| compound | symmetry | system | theory | remark | largest spin moment on one atom [μB] | experiment |
|---|---|---|---|---|---|---|
| O3-type sodium chromium disulfide | - | -2% equibiaxial strain in (0001) | GGA-PBE | - | 2.699 | unstrained NaCrS2 (R-3m): ordered moment = 2.48 μB (for Cr, powder neutron diffraction) |
| NbNiO4 | P2/c | - | HSE | - | 0.910 | - |
| MnGeO3 (manganese metagermanate) | R3c | - | GGA-PBE | - | 4.790 | MnGeO3 (orthopyroxene (enstatite type), Pbca): ordered moment = 4.04 μB (for Mn, 4.2 K, second Mn sublattice, neutron diffraction) |
| Mn2K2RbF7 | I4/mmm | +1.5% equibiaxial strain in (001) | vdW-DF | not the ground state | 4.641 | - |
| AlFeBi2O6 | Pmm2 | +2% equibiaxial strain in (001) | r²SCAN+rVV10 | not the ground state | 4.060 | - |
| ordered EuGa0.5Al1.5 | R-3m | -2.25% equibiaxial strain in (0001) | r²SCAN | - | 6.500 | - |
| Al3FeO6 | Pc | - | r²SCAN | - | 4.090 | - |
| Mo6Ni6C | Fd-3m | - | GGA-PBE | - | 0.000 | - |
| CrTa2Zn2O8 | C2/c | - | r²SCAN | - | 3.670 | - |
| NiCrSi | Pnma | - | GGA-PBE | - | 2.250 | - |
| Mn3NbP4O16 | Pm | - | r²SCAN | - | 4.540 | - |
| Fe21K2C6 | Fm-3m | - | GGA-PBE | - | 2.490 | - |
| CrIn2O5 | Cmcm | - | PBE+U | - | 2.170 | - |
| Mn3PbSO8 | Fdd2 | - | PBE+U | - | 4.540 | - |
| K3CoGe2O7 | C2/c | - | r²SCAN | - | 2.970 | - |
| inverse spinel SnCo2O4 | Imma | - | GGA-PBE | not the ground state | 2.506 | SnCo2O4 (alloy, Fd-3m): ordered moment = 2.57 μB (for Co, 1.6 K, neutron powder diffraction) |
| FeGaO3 (gallium ferrite) | R32 | - | GGA-PBEsol | not the ground state | 3.680 | FeGaO3 (Pc2_1n, Pna21): ordered moment = 3.9 μB (for Fe, Fe1 site) |
| Ni2BaP2O8 | R-3 | +1% equibiaxial strain in (10-10) | r²SCAN | - | 1.689 | unstrained Ni2BaP2O8 (R-3): ordered moment = 2 μB (for Ni, 4.2 K, neutron diffraction) |
| Co11CaO16 | P-4m2 | - | PBE+U | - | 2.650 | - |
| CrRbF5 | P1 | - | r²SCAN | - | 1.970 | - |
| FeMg3Na3Ge4 | P63mc | - | GGA-PBE | - | 1.790 | - |
| Hf9Mo3CrAs | P63/mmc | - | GGA-PBE | - | 0.000 | - |
| CdCl2-type nickel chloride | R-3m | +2% equibiaxial strain in (0001) | LDA (VWN) | - | 1.420 | unstrained NiCl2 (R-3m): ordered moment = 2.11 μB (for Ni) |
| TaCrTe4 | P2/m | in the ferromagnetic phase | HSE | - | 3.270 | - |